First-principles data

tin monoxide, two-dimensional crystal, in-plane uniaxial ε = +0.75%, ⊥ shortest lattice translation / DFT-PBE / CBM depth below vacuum 2.35 eV
SnHfCd2O6 (I4/m) / DFT-PBE / mean atomic volume 12.9 Å3/atom
Cs3BrI2 (P4/mmm), under biaxial strain of +1.5% in the (001) plane, other dimensions fixed / DFT-PBEsol / average nearest-neighbor distance 3.850 Å / shortest Br nearest-neighbour distance 3.792 Å / longest Br–neighbour distance in the first coordination sphere 3.792 Å
In2AuCoLi4 (R3m) / MACE-MPA-0 (machine-learned potential) / lowest ω_opt(Γ) (< 0 if imaginary) 57.52 cm-1
ScBN2 (P4/mmm) / rSCAN (remark: doubtful) / electronic DOS in a window of about ±0.2 eV centered on the Fermi energy 0.158 states/eV per atom
Al5In (P2/m), -1.2% uniaxial strain parallel to [001] / PET-MAD-S 1.6 (machine-learned potential) / mean atomic volume 17.5 Å3/atom
SnPbSSe (R3m), [1-100]–[0001] shear strain: +6.75% / AM05 (remark: doubtful: the gap is so narrow that the bands may be crossed or inverted) / calculated minimum vertical band gap 0.069 eV
In4NPAs2 (P-42m) / DFT-PBEsol / mean atomic volume 23.8 Å3/atom
tin monosulfide, two-dimensional crystal, in-plane strain: -0.75%, biaxial / DFT-r2SCAN (remark: doubtful: it relaxed to a cell whose proportions differ from the given one's by over 8%) / CBM depth below vacuum 3.12 eV
fcc Fe (Fm-3m) / DFT-PBE (remark: not the ground state) / highest spin moment of any atom 1.101 Bohr magnetons / transverse wave speed cT in a polycrystalline solid 3.963 km/s / Debye characteristic temperature from elastic data 595.2 K; vs lab value: ordered moment 0.7 μB (γ, for Fe, neutron diffraction); Fe (Im-3m): Debye temperature 467 K (bulk Fe, approximate value); Fe (phase not stated): transverse speed of sound 3240 m/s, or 3.24 km/s (Armco iron (commercially pure))
gray antimony (Sb), under biaxial strain of +2% in the (0001) plane, other dimensions fixed / DFT-PBE (remark: without LO-TO splitting) / maximum zone-center phonon frequency (no LO-TO splitting) 143 cm-1; vs lab value: unstrained Sb (rhombohedral beta-phase (grey arsenic type), R-3m): highest zone-centre phonon 149.2 cm⁻¹ (Raman spectroscopy)
In3Au (P42/mnm) / SevenNet-0 (machine-learned potential) / formation energy -0.10 eV per atom